Computed values

With GGA-PBEsol, we obtain for Ge15Si in Pm an a of 6.919 Å, a b of 4.009 Å, a lattice parameter c of 13.12 Å, a crystallographic density Dx of 5.101 g/cm3, an average nearest-neighbor distance of 2.446 Å and an angle β between the conventional lattice vectors a and c of 90.01 deg.
Calculations on CrNbN2 in R-3m with GGA-PBEsol yield an a of 3.038 Å, a lattice parameter c of 14.15 Å, a crystallographic density Dx of 7.614 g/cm3 and an average nearest-neighbor distance of 2.086 Å.
With GGA-PBE, we obtain for AlN6Sc5 in C2/m (+1.6% (001) biaxial strain) an a of 16.57 Å, a b of 3.194 Å, a lattice parameter c of 5.429 Å, a crystallographic density Dx of 4.128 g/cm3, an average nearest-neighbor distance of 2.193 Å and a shortest Sc–neighbor distance in the first coordination shell of 2.195 Å.
Calculations on AgCl6Cs2Sb double perovskite in Fm-3m with GGA-PBEsol yield an a of 10.57 Å, a crystallographic density Dx of 3.982 g/cm3 and an average nearest-neighbor distance of 2.861 Å. Measurements on AgCl6Cs2Sb (Fm-3m) find a = 10.664 Å (single crystal, 213 K, single-crystal X-ray diffraction).
With GGA-PBEsol, we obtain for Al2Ni3 in P4/mmm (+2.25% (001) biaxial strain) an a of 2.943 Å, a lattice parameter c of 13.45 Å, a crystallographic density Dx of 6.559 g/cm3, an average nearest-neighbor distance of 2.464 Å, a shortest Al–neighbor distance in the first coordination shell of 2.440 Å and a maximum first-shell bond length around aluminum of 2.943 Å.
With GGA-PBEsol, we obtain for ordered AlP0.25As0.5Sb0.25 in Pmm2 (+0.5% [001] uniaxial strain) an a of 4.061 Å, a b of 4.062 Å, a lattice parameter c of 11.53 Å, a crystallographic density Dx of 3.584 g/cm3, an average nearest-neighbor distance of 2.467 Å and a shortest Al–neighbor distance in the first coordination shell of 2.413 Å.
Calculations on AlO6RuSb2 in C2/m with GGA-PBEsol yield an a of 5.795 Å, a b of 5.311 Å, a lattice parameter c of 7.576 Å, a crystallographic density Dx of 6.668 g/cm3, an average nearest-neighbor distance of 1.939 Å and an angle β between the conventional lattice vectors a and c of 92.76 deg.
Calculations on CuLaOTe in P4/nmm with GGA-PBE yield an a of 4.189 Å, a lattice parameter c of 9.427 Å, a crystallographic density Dx of 6.946 g/cm3 and an average nearest-neighbor distance of 2.537 Å. Experiment gives it a = 4.181, c = 9.344 Å.
Calculations on Pt3Ga7 in Im-3m with DFT-LDA yield an a of 8.699 Å, a crystallographic density Dx of 10.83 g/cm3 and an average nearest-neighbor distance of 2.552 Å. Experiment gives it a = 8.799 Å (Ir3Sn7 type (D8f)).
Calculations on CoMn2NiP2 in Pmn2_1 (+1.5% (001) biaxial strain) with GGA-PBEsol yield an a of 3.463 Å, a b of 5.862 Å, a lattice parameter c of 6.548 Å, a crystallographic density Dx of 7.232 g/cm3, an average nearest-neighbor distance of 2.215 Å and a shortest Co–neighbor distance in the first coordination shell of 2.150 Å.
Calculations on ordered In0.5Ga0.5S0.125Se0.875 in P3m1 (-0.75% (0001) biaxial strain) with r²SCAN+D3(BJ) yield an a of 3.831 Å, a lattice parameter c of 33.10 Å, a crystallographic density Dx of 5.221 g/cm3, an average nearest-neighbor distance of 2.523 Å, a shortest Se–neighbor distance in the first coordination shell of 2.479 Å and a maximum first-shell bond length around selenium of 2.603 Å.
Calculations on Mn2PdZn in P4/mmm with GGA-PBE yield an a of 3.164 Å, a lattice parameter c of 5.825 Å, a crystallographic density Dx of 8.021 g/cm3, an average nearest-neighbor distance of 2.663 Å, a shortest Mn–neighbor distance in the first coordination shell of 2.657 Å and a maximum first-shell bond length around manganese of 3.164 Å.
Calculations on Zn2SeTe in R3m with r²SCAN yield an a of 4.171 Å, a lattice parameter c of 20.40 Å, a crystallographic density Dx of 5.467 g/cm3, an average nearest-neighbor distance of 2.504 Å, a shortest Se–neighbor distance in the first coordination shell of 2.450 Å and a maximum first-shell bond length around selenium of 2.519 Å.
With PBE+D3(BJ), we obtain for cinnabar (HgS) in P3_221 (-2% (0001) biaxial strain) an a of 4.082 Å, a lattice parameter c of 9.642 Å, a crystallographic density Dx of 8.330 g/cm3, an average nearest-neighbor distance of 2.417 Å, a shortest Hg–neighbor distance in the first coordination shell of 2.417 Å and a maximum first-shell bond length around mercury of 2.417 Å. As measured, unstrained HgS (cinnabar, P3121) has a = 4.15, c = 9.51 Å and a density of 8.1 g/cm³.
With GGA-PBE, we obtain for Al3Co2CuRu2 in P2/m (+1.5% (001) biaxial strain) an a of 5.908 Å, a b of 2.997 Å, a lattice parameter c of 6.444 Å, a crystallographic density Dx of 7.575 g/cm3, an average nearest-neighbor distance of 2.523 Å and a shortest Co–neighbor distance in the first coordination shell of 2.506 Å.
With PBE+U, we obtain for CrFe8O16Zn3 in C222 an a of 8.450 Å, a b of 8.616 Å and a lattice parameter c of 8.618 Å.
Calculations on Bi2O9SrTa2 in I4/mmm with r²SCAN yield an a of 3.911 Å, a lattice parameter c of 24.70 Å, a crystallographic density Dx of 8.891 g/cm3, an average nearest-neighbor distance of 2.107 Å, a shortest O–neighbor distance in the first coordination shell of 1.884 Å and a maximum first-shell bond length around oxygen of 2.307 Å. Experiment gives it a = 3.927, c = 25.142 Å (diffraction). Experiment gives Bi2O9SrTa2 (Cmc21) a density of 8.801 g/cm³ (from XRD lattice parameters).
Calculations on Mn21B6Sn2 in Fm-3m with GGA-PBE yield an a of 10.70 Å.
With GGA-PBE, we obtain for Al5Co in P2/m (+1% (001) biaxial strain) an a of 4.808 Å, a b of 2.867 Å, a lattice parameter c of 6.462 Å, a crystallographic density Dx of 3.615 g/cm3, an average nearest-neighbor distance of 2.607 Å and a shortest Co–neighbor distance in the first coordination shell of 2.554 Å.
Calculations on fcc Pt with GGA-PBE yield an a of 3.970 Å, a crystallographic density Dx of 20.71 g/cm3 and an average nearest-neighbor distance of 2.807 Å. As measured, it has a = 3.931 Å (fcc, 298 K) and a density of 21.43 g/cm³ (fcc).
With GGA-PBEsol, we obtain for ordered Al0.5In0.5GaO3 in P-3m1 an a of 3.211 Å, a lattice parameter c of 11.97 Å, a crystallographic density Dx of 5.858 g/cm3, an average nearest-neighbor distance of 1.961 Å, a shortest Ga–neighbor distance in the first coordination shell of 1.854 Å and a maximum first-shell bond length around gallium of 1.996 Å.
With GGA-PBE, we obtain for ordered NbAs0.125P0.875 in C2 (+0.75% (001) biaxial strain) an a of 4.790 Å, a b of 11.54 Å, a lattice parameter c of 9.476 Å, a crystallographic density Dx of 6.561 g/cm3, an average nearest-neighbor distance of 2.540 Å and a shortest Nb–neighbor distance in the first coordination shell of 2.523 Å.
Calculations on Eu2Mo3Si4 in P2_1/c with PBE+U yield an a of 7.007 Å, a b of 6.984 Å, a lattice parameter c of 6.888 Å and an angle β between the conventional lattice vectors a and c of 109.2 deg.
Calculations on ordered Hg0.5Zn0.5Se in P3m1 (under 1 GPa) with GGA-PBE yield an a of 4.191 Å, a lattice parameter c of 6.968 Å, a crystallographic density Dx of 6.642 g/cm3, an average nearest-neighbor distance of 2.530 Å and an average Zn-site bond length (4 nearest neighbors) of 2.513 Å.